How well do first-principles methods describe Cs3GaP2 (P21/c)?

### Volume
| source | value | notes |
|---|---|---|
| r2SCAN+rVV10 | 37.01 Å³/atom | calculated |
| lab | 37.64 Å³/atom | diffraction |